First-principles data

- Fe9Al2Ga (space group C2/m), C2/m order: PBEsol average DOS within approximately ±0.4 eV of the Fermi level 1.029 states/eV per atom, spin polarization near the Fermi level -20.41 %, highest spin magnetic moment among all atomic sites 2.378 Bohr magnetons, E − E(Immm ordering) 0.063 meV per atom
- monoclinic Mo1 Pt2 S8 V1 (space group P2, #3): PBEsol magnetic moment per atom 0.08 Bohr magnetons per atom
- FeNiHf2O6 (space group R3): PBEsol volume per atom 11.2 Å^3/atom
- In6N4PAs (space group P3m1): r2SCAN bulk modulus B_0 98 GPa
- Y3C2 (space group R-3m), at 1.5 GPa: LDA average DOS within approximately ±0.2 eV of the Fermi level 0.393 states/eV per atom
- triclinic C8H6IN (space group P-1, #2): SOGGA11 (remark: doubtful: it includes the strain energy of another functional's geometry) formation enthalpy 0.10 eV/atom
- orthorhombic C2 N2 Te1 (space group Cmce, #64), at 3 GPa: rVV10 harmonic average of the effective mass of holes over crystal directions 0.806 m_e
- CO2 (space group Pnma), at 3 GPa: HSE06+D3 calculated minimum direct band gap 8.693 eV
- Zn3ScInSe6 (space group R3): HSE06 formation enthalpy -0.97 eV/atom
- cubic In3 S4 (space group Fd-3m, #227), +2% biaxial strain in the (001) plane: r2SCAN volume per atom 24.3 Å^3/atom [measured: unstrained In3 S4 (Fd-3m): volume = 22.02 Å³/atom (diffraction)]
- monoclinic Ga4 Ge4 S1 Te3 (space group Pm, #6): GW (G0W0 from r2SCAN) calculated minimum direct band gap 1.127 eV
- rhombohedral Mo3 Ti1 (space group R-3m, #166), -1.5% biaxial strain in the (11-20) plane: r2SCAN length of lattice vector c 2.749 Å, mass density 9.028 g/cm³, ⟨d_NN⟩ 2.670 Å, minimum first-shell distance around Mo 2.670 Å, longest Mo bond length in the first coordination shell 2.749 Å, strain perpendicular to the (11-20) plane 1.554 %
- tetragonal Gd2 Mo1 O6 (space group I-42m, #121), at 4 GPa: PBEsol magnetic moment per atom 1.56 Bohr magnetons per atom
- monoclinic Mo3 S3 Se2 Te1 (space group Cm, #8): rev-vdW-DF2 harmonic average of the effective mass of holes over crystal directions 0.994 m_e
- orthorhombic Al4 As4 Ga1 Sb1 (space group Imm2, #44), -0.75% biaxial strain in the (001) plane: r2SCAN m_e* 0.20 m_e
- monoclinic C4 Ge5 Si7 (space group Pm, #6): MACE-MPA-0 (machine-learned potential) bulk modulus B_0 120 GPa